First-principles data

## cubic TiMoZn4 (#216)
DFT-r2SCAN results
volume per atom: 14.0 Å3/atom

## orthorhombic SrCaCuSb2 (#36)
r2SCAN+rVV10 results
volume per atom: 28.1 Å3/atom

## trigonal LiAgAl (#156)
DFT-r2SCAN results
volume per atom: 15.4 Å3/atom

## hexagonal Rb3TeSe2 (#189)
r2SCAN+rVV10 results
volume per atom: 41.1 Å3/atom

## CuMoO4 (Cmcm)
DFT-r2SCAN results
volume per atom: 12.8 Å3/atom
lab value: CuMoO4 (P-1): volume 12.68 Å³/atom (diffraction)

## TbVO4 (I41/amd)
DFT-r2SCAN results
volume per atom: 13.4 Å3/atom
lab value: volume 13.58 Å³/atom (diffraction)

## tetragonal MgCo2Ga2 (#83)
DFT-r2SCAN results
volume per atom: 13.5 Å3/atom

## monoclinic Zn2GaAl8 (#12)
DFT-r2SCAN results
volume per atom: 15.8 Å3/atom

## orthorhombic Sc3Co (#71)
DFT-r2SCAN results
volume per atom: 20.0 Å3/atom

## orthorhombic Sr3Zn4Si4 (#71)
DFT-r2SCAN results
volume per atom: 21.5 Å3/atom

## tetragonal BaSr2Al (#123)
DFT-r2SCAN results
volume per atom: 45.1 Å3/atom

## MnNi7Sb2As2 (I4/mmm)
DFT-r2SCAN results
volume per atom: 15.2 Å3/atom

## FeAlH3 (Cmcm)
r2SCAN+rVV10 results
volume per atom: 7.2 Å3/atom

## tetragonal Sc2PtIn8 (#123)
DFT-r2SCAN results
volume per atom: 22.5 Å3/atom

## trigonal Ba2SrIn2 (#164)
DFT-r2SCAN results
volume per atom: 43.1 Å3/atom

## hexagonal LaPt3Zn2 (#191)
DFT-r2SCAN results
volume per atom: 18.0 Å3/atom

## triclinic NaPuF5 (#2)
DFT-r2SCAN results
volume per atom: 14.0 Å3/atom

## Au2Zn (Immm)
DFT-r2SCAN results
volume per atom: 16.3 Å3/atom

## FeCr4F12 (Immm)
r2SCAN+U results
volume per atom: 13.2 Å3/atom

## orthorhombic La3AlSe6 (#36)
r2SCAN+rVV10 results
volume per atom: 29.2 Å3/atom

## orthorhombic PdAgAu14 (#38)
DFT-r2SCAN results
volume per atom: 17.4 Å3/atom

## eta-carbide-type Ti4Cu2O
DFT-r2SCAN results
volume per atom: 13.2 Å3/atom
lab value: volume 13.35 Å³/atom (diffraction)

## monoclinic C11H19NO (#4)
r2SCAN+rVV10 results
volume per atom: 7.6 Å3/atom

## orthorhombic potassium triselenide (#36)
r2SCAN+rVV10 results
volume per atom: 29.9 Å3/atom
lab value: volume 30.89 Å³/atom (diffraction)